Calculated properties

When Sc3HfCd4 (P4/mmm, tetragonal) is calculated with hybrid DFT (HSE06), the average volume per atom is 21.8 Å3/atom.

We ran hybrid DFT (HSE06) on Na2MnSnS4 (I-4, tetragonal) (remark: doubtful: the result may have an error that comes from the set-up or the analysis) and found that its photon energy at which the absorption coefficient reaches 10 μm⁻¹ is 2.987 eV.

When Sc2InS (R-3m, rhombohedral) is calculated with HSEsol, the C13 is 67.31 GPa, the C33 is 151.5 GPa, the C44 is 65.66 GPa, the Poisson's ratio νH in the Hill approximation is 0.252, the polycrystalline longitudinal sound velocity is 5.673 km s⁻¹ and the polycrystalline transverse sound velocity is 3.265 km s⁻¹.

When ZnSiSb2 (Pna2_1, orthorhombic) is calculated with hybrid DFT (HSE06), the E_form is -0.02 eV per atom.

When Mg2ZnO3 (I4/mmm, tetragonal) (-0.5% isotropic strain within the (100) plane) is calculated with DFT (PBEsol), the unit-cell edge length c is 12.61 Å, the volumetric mass density is 4.761 g/cm3, the nearest-neighbor distance averaged over all atoms is 2.096 Å, the shortest Mg–neighbor distance in the first coordination shell is 2.087 Å, the first-shell Mg bond distance (max.) is 2.117 Å and the lattice strain perpendicular to the (100) planes is 0.297 %.

When TaSbRh6 (P4/mmm, tetragonal) is calculated with rMS-RPBEl, the calculated electronic band gap is 0.00 eV.

When AsS2 (P2_1, monoclinic) is calculated with HSEsol, the calculated electronic band gap is 1.77 eV.

We ran DFT (PBEsol) on Cu2CdSnS2Se2 (P1, triclinic) and found that its average volume per atom is 22.4 Å3/atom.

When HgVS2 (Pmc21) (no spin) is calculated with rVV10, the density of states within about 0.4 eV of the Fermi energy is 0.612 states/eV per atom and the ΔE with respect to the FM-initialized state is 7.20 meV per V atom.

When LaMnAl6 (P4/mmm) is calculated with MACE-MPA-0 (machine-learned potential) (remark: without LO-TO splitting), the highest phonon wavenumber at q = 0 (without LO–TO splitting) is 410 cm^-1.

When Cu (copper) is calculated with DFT (PBEsol), the average volume per atom is 11.4 Å3/atom. When it is measured, the volume is 11.58 Å³/atom (diffraction).

We ran DFT (PBEsol) on Nb2WGe2 (P4/mbm, tetragonal) and found that its lowest zone-centre optic mode frequency (negative when imaginary) is 79.97 cm^-1.

We ran DFT (PBEsol) on BaSiO3 (barium metasilicate) (R-3m, rhombohedral) (+1.5% isotropic strain within the (0001) plane) (remark: doubtful: two programs disagree under PBEsol) and found that its strain energy Es is 5.188 meV atom⁻¹.

We ran PBEsol+D3(BJ) on BaHgPb (P63/mmc) and found that its density of states within about 0.2 eV of the Fermi energy is 0.194 states/eV per atom.

When Pd5Ge (C2/m, monoclinic) is calculated with DFT (PBEsol), the density of states within about 0.4 eV of the Fermi energy is 0.753 states/eV per atom.

When Ni2CuAl4 (C2/m, monoclinic) is calculated with DFT (PBEsol), the density of states within about 0.2 eV of the Fermi energy is 0.341 states/eV per atom, the shear modulus (VRH average) is 52.65 GPa, the Hill Young's modulus EH is 137.4 GPa, the Poisson's ratio νH in the Hill approximation is 0.305, the polycrystalline longitudinal sound velocity is 6.072 km s⁻¹ and the polycrystalline transverse sound velocity is 3.217 km s⁻¹.

When CrGa (Pm-3m, cubic) (uniaxially strained by -0.8% along [111]) is calculated with PBEsol+DMFT, the largest lasting magnetic moment of any d shell in the paramagnetic regime is 2.827 μ_B and the largest instantaneous d-electron local moment is 3.262 μ_B.

When Cd3Zn3Se5Te (P3m1) (+1.6% biaxial strain in the (0001) plane, other dimensions held) is calculated with DFT (r2SCAN) (remark: doubtful: two programs disagree under PBEsol), the mh* (harmonic average over directions) is 0.315 mₑ.

We ran SevenNet-0 (machine-learned potential) on Ca2GeO4 (dicalcium germanate) (P2_1/c, monoclinic) and found that its average volume per atom is 13.6 Å3/atom. In experiments on Ca2GeO4 (Pnma), the volume is 14.46 Å³/atom (295 K, diffraction).

When Sb6WO12 (R-3) is calculated with PET-OMat-S (machine-learned potential), the average volume per atom is 17.6 Å3/atom.

We ran hybrid DFT (HSE06) on Zn2Si2P3As (C2, monoclinic) and found that its electron effective mass is 0.33 mₑ.

We ran DFT (r2SCAN) on ZrNbCN (Pmma) (+1% biaxial strain in the (001) plane, other dimensions held) and found that its nearest-neighbor distance averaged over all atoms is 2.268 Å, its shortest C–neighbor distance in the first coordination shell is 2.270 Å and its first-shell C bond distance (max.) is 2.322 Å.

When RhCo6Pt (P-6m2, hexagonal) is calculated with PET-OMat-S (machine-learned potential), the average volume per atom is 11.9 Å3/atom.

When Pd2AuSn (Pmmm, orthorhombic) is calculated with PET-MAD-S 1.6 (machine-learned potential), the lowest zone-centre optic mode frequency (negative when imaginary) is 43.37 cm^-1.